* LaMoO4 (P21/c): DFT (r2SCAN) V/N 18.0 Å^3/atom
* Cu$_{5}$Sn (C2/m): DFT (r2SCAN) V/N 13.1 Å^3/atom
* InSbS$_{4}$ (P2/m): vdW-DF3-opt2 V/N 22.6 Å^3/atom
* CsNaTiO$_{3}$ (Cmcm): hybrid DFT (HSE06) V/N 15.9 Å^3/atom
* K2TbCl5 (Pnma): DFT (r2SCAN) V/N 26.9 Å^3/atom
* La$_{5}$Sn$_{2}$Bi$_{2}$ (Cmce): DFT (r2SCAN) V/N 34.4 Å^3/atom
* Bi$_{2}$MgO$_{4}$ (C2/m): DFT (r2SCAN) V/N 15.0 Å^3/atom
* Nb$_{3}$AlB$_{8}$ (P6/mmm): DFT (r2SCAN) V/N 9.1 Å^3/atom
* Sr$_{2}$La$_{2}$MgSn$_{3}$O$_{12}$ (P1): DFT (r2SCAN) V/N 13.2 Å^3/atom
* Cs$_{2}$CdTe$_{2}$ (Ibam): hybrid DFT (HSE06) V/N 46.6 Å^3/atom
* γ-Ca2SiO4 (Pnma): r2SCAN+rVV10 V/N 13.6 Å^3/atom [observed: volume = 13.81 Å³/atom (diffraction)]
* ZrSnTe (P4/nmm): r2SCAN+rVV10 V/N 24.2 Å^3/atom
* NaCaBi$_{2}$ (P4/mmm): DFT (r2SCAN) V/N 29.1 Å^3/atom
* Ba$_{2}$In$_{2}$Bi$_{3}$ (C2/m): DFT (r2SCAN) V/N 38.3 Å^3/atom
* CdUO$_{4}$ (R-3m): DFT (r2SCAN) V/N 12.6 Å^3/atom [observed: CdUO4 (Cmmm): volume = 14.09 Å³/atom (diffraction)]
* ordered Hg$_{0.5}$Zn$_{0.5}$O (R-3m): DFT (r2SCAN) V/N 13.4 Å^3/atom